Fe1 La1 Na1 O4 (P4/nmm) by r2SCAN+U+rVV10 (remark: the magnetic order is undecided) -> maximum local magnetic moment 3.22 Bohr magnetons, net magnetization 0.52 T, Fermi-level spin polarization magnitude 100 %, energy of the lowest non-ferromagnetic order relative to the ferromagnetic state 2 meV per magnetic atom
N1 Nb2 Zr1 (P4/nmm) by r2SCAN -> mean atomic volume 15 Å³ per atom
manganese dioxide (Pbca) by r2SCAN -> maximum local magnetic moment 2.38 Bohr magnetons, net magnetization 0.00 T, energy of the lowest non-ferromagnetic order relative to the ferromagnetic state -50 meV per magnetic atom [observed: MnO2 (rutile, P42/mnm): ordered moment 2.34 μB (for Mn, neutron scattering)]